DFT results

Task: estimate the r2SCAN result for body-centered orthorhombic beryllium hydride.
Answer: average volume per atom 7.8 Å³ per atom
Experimentally, BeH2 (Ibam) has a volume of 8.09 Å³/atom (diffraction).

Task: estimate the HSE06 result for Sr<sub>2</sub>CuSeO<sub>6</sub> [C2/m].
Answer: average volume per atom 11.6 Å³ per atom

Task: estimate the r2SCAN+rVV10 result for PbLa2Br2 [P-3m1].
Answer: average volume per atom 35.2 Å³ per atom

Q: What does r2SCAN give for K2NaH2IO6·4H2O [P-1]?
A: The average volume per atom is 10.2 Å³ per atom.
In experiments on it, the volume is 10.39 Å³/atom (diffraction).

Task: estimate the r2SCAN result for Fe3Pt5 [Ibam].
Answer: average volume per atom 14.4 Å³ per atom

Q: What does r2SCAN give for CaRh<sub>2</sub>Ge<sub>2</sub> [I4/mmm]?
A: The average volume per atom is 17.9 Å³ per atom.

Q: What does r2SCAN+rVV10 give for CsLiBr<sub>2</sub> [P4/nmm]?
A: The average volume per atom is 32.3 Å³ per atom.

Task: estimate the r2SCAN result for Ti3O5 [C2/m].
Answer: average volume per atom 10.8 Å³ per atom
Experiment gives Ti3O5 (C2/m) a volume of 10.93 Å³/atom (diffraction).

Q: What does vdW-DF3-opt2 give for BiInS [C2/m]?
A: The average volume per atom is 29.4 Å³ per atom.

Task: estimate the r2SCAN result for MgPt [P2<sub>1</sub>3].
Answer: average volume per atom 16.0 Å³ per atom

Task: estimate the r2SCAN result for Na2NbH6 [I4/mmm].
Answer: average volume per atom 11.3 Å³ per atom

Q: What does PBEsol give for rhodium germanide (RhGe) [Pnma]?
A: The average volume per atom is 14.8 Å³ per atom.
In experiments on it, the volume is 15.01 Å³/atom (diffraction).

Task: estimate the r2SCAN result for MnHf<sub>8</sub>Te<sub>6</sub> [Pmmn].
Answer: average volume per atom 25.2 Å³ per atom

Task: estimate the r2SCANh result for BaZnOSe [Cmcm].
Answer: average volume per atom 20.9 Å³ per atom

Task: estimate the r2SCAN result for Ba<sub>2</sub>SrTeO<sub>6</sub> [C2/m].
Answer: average volume per atom 15.9 Å³ per atom

Q: What does r2SCAN give for Mn5RhAs3 [Amm2]?
A: The average volume per atom is 15.5 Å³ per atom.

Q: What does r2SCAN give for BaPb<sub>2</sub>Cl<sub>6</sub> [P-31m]?
A: The average volume per atom is 35.0 Å³ per atom.

Q: What does HSE06 give for Ga3AlP4 [I-42m]?
A: The average volume per atom is 20.4 Å³ per atom.

Q: What does r2SCAN give for MnGe [P213]?
A: The average volume per atom is 14.4 Å³ per atom.

Task: estimate the r2SCAN+rVV10 result for CaGdHg2 [Fm-3m].
Answer: average volume per atom 25.6 Å³ per atom

Task: estimate the r2SCAN result for FeB-type zirconium monogermanide.
Answer: average volume per atom 18.8 Å³ per atom

Task: estimate the r2SCAN result for liberite (lithium beryllium silicate).
Answer: average volume per atom 8.8 Å³ per atom
Experimentally, it has a volume of 8.88 Å³/atom (diffraction).

Q: What does r2SCAN give for BaCaSn [Pnma]?
A: The average volume per atom is 38.1 Å³ per atom.

Task: estimate the r2SCAN result for Ba<sub>3</sub>Ni<sub>7</sub>C<sub>2</sub> [R-3m].
Answer: average volume per atom 15.4 Å³ per atom